Calculated properties

compound & space group & system & theory & remark & calculated band gap [eV] & lab value \\
\hline
NaCl-type neptunium monophosphide & - & - & r2SCAN & - & 0.00 & - \\
GaNi$_5$P & #123 & - & AM05 & - & 0.00 & - \\
Ti6MoAl5 & Cmmm & - & HSE06 & - & 0.00 & - \\
PdMoTiHf & #99 & ε$_{biax}$ = +1.2% in the (001) plane & HSE06 & - & 0.00 & - \\
LaCoNiGa5 & C2 & - & HSE12 & - & 0.00 & - \\
Cd$_3$HgSe$_2$Te$_2$ & #160 & ε$_{biax}$ = -3% in the (10$\bar{1}$0) plane & r2SCANh & - & 0.65 & - \\
Cs3Ag2I & P4/mmm & -1.5% uniaxial strain along [100] & TASK & - & 1.75 & - \\
Pr2O2Se & P-3m1 & - & r2SCAN+SOC & - & 0.00 & - \\
MnFe4Al3 & P4/mmm & +2% uniaxial strain along [001] & HSE06 & doubtful: the cell isn't fully relaxed & 0.00 & - \\
Sc2PtCu2 & I4/mmm & -0.8% uniaxial strain along [110] & HSE06 & - & 0.00 & - \\
carbon disulfide & #136 & - & rev-vdW-DF2 & - & 2.74 & - \\
GaK$_3$H$_2$F$_4$ & #12 & - & B3PW91 & - & 7.49 & - \\
SnInSb & #216 & - & r2SCAN & - & 0.00 & - \\
Bi$_2$SnHg & #225 & lattice fixed to that of CdSnBi$_2$ & HLE17 & - & 0.00 & - \\
MgSnN2 & Cm & - & HSE06 & - & 1.68 & MgSnN2 (alloy, Fm-3m): band gap = 2.3 eV \\
Nb$_4$Ta & #12 & - & PBEsol & - & 0.00 & - \\
PdSrS$_2$O & #63 & - & HSE06 & - & 0.00 & - \\
Ba1 Bi1 Na1 O6 Ti1 & F-43m, no. 216 & +1% biaxial strain in the (001) plane & HSE06 & doubtful: two programs disagree under PBEsol & 2.19 & - \\
LuLaP$_2$ & #123 & - & HSE06 & - & 0.00 & - \\
AlB2-type molybdenum diboride & - & - & N12-SX & - & 0.00 & band gap = 0 eV (hexagonal, metallic, no gap) \\
lithium nitride & #63 & - & mBJ & - & 3.19 & Li3N (P6/mmm): band gap = 2.2 eV (300 K) \\
Ga$_5$CoFe$_4$ & #123 & +2% (001) biaxial strain, out-of-plane dimension fixed & BEEF-vdW & - & 0.00 & - \\
SnH$_2$Br$_2$ & #15 & - & r2SCAN+D3(BJ) & - & 4.02 & - \\
Ga$_4$ZnMn$_5$ & #123 & ε$_{biax}$ = +2.4% in the (001) plane & PBEsol & - & 0.00 & - \\